DFT results

Crystal	Space group	System	Theory	Remark	Result	experiment
CdGaBiSe	R3m, No. 160	-	vdW-DF2	-	atomic volume 34.7 Å³ per atom	-
CuNbO3	P2_1/c, No. 14	(001) plane strained biaxially by +2%, remaining dimensions unchanged	GW (G0W0@r²SCAN)	-	theoretical E_gap 1.39 eV	unstrained CuNbO3 (C2/m): band gap 2.0 eV
Ca2In3GaB4O14	R3, No. 146	-	r2SCAN	-	mass density 3.428 g/cc; average nearest-neighbor distance 1.584 Å; lattice parameter a 5.014 Å; unit cell dimension c 50.83 Å; mean In-site bond distance (CN = 4) 2.046 Å	-
BaSrAgBi	F-43m, No. 216	under biaxial strain of -1% in the (111) plane	LDA	-	atomic volume 31.6 Å³ per atom	-
NbPtS2Se2	R3m	at 3 GPa	rev-vdW-DF2	-	atomic volume 18.9 Å³ per atom	-
YCuS2	C2/m, No. 12	-	mTASK	-	electron effective mass 0.92 mₑ	-
Mo2V2STe7	P3m1, No. 156	under uniaxial strain of +1% in the [0001] direction, other dimensions fixed	r²SCAN+D3(BJ)	-	magnetic moment per atom 0.17 μ_B/atom	-
PdPtOCl2	C2/c, No. 15	-	r2SCAN	-	ΔEf -0.53 eV atom⁻¹	-
wolframite-type gallium tantalate	-	-	LAK	-	strong-absorption onset (α = 10 μm⁻¹) 4.792 eV; reflectance at 589 nm 13.72 %; 589 nm refractive index 2.177; imaginary part of the refractive index at 589 nm 0.000; 193 nm refractive index 2.149; imaginary part of the refractive index at 193 nm 1.321	-
BaPd2Sb2	I4/mmm, No. 139	-	PBEsol	-	atomic volume 24.1 Å³ per atom	-
Mo3ReS6Te2	Cm, No. 8	at 4 GPa	r²SCAN+D3(BJ)	-	lattice parameter a 25.43 Å; b lattice parameter 3.190 Å; unit cell dimension c 5.560 Å; mass density 6.908 g/cc; average nearest-neighbor distance 2.432 Å; minimum first-shell coordination distance d_min of Re 2.353 Å	-
H8TiN2F6	P-3m1	-	r2SCAN	doubtful	reciprocal of the direction-averaged inverse hole effective mass 5.439 mₑ	-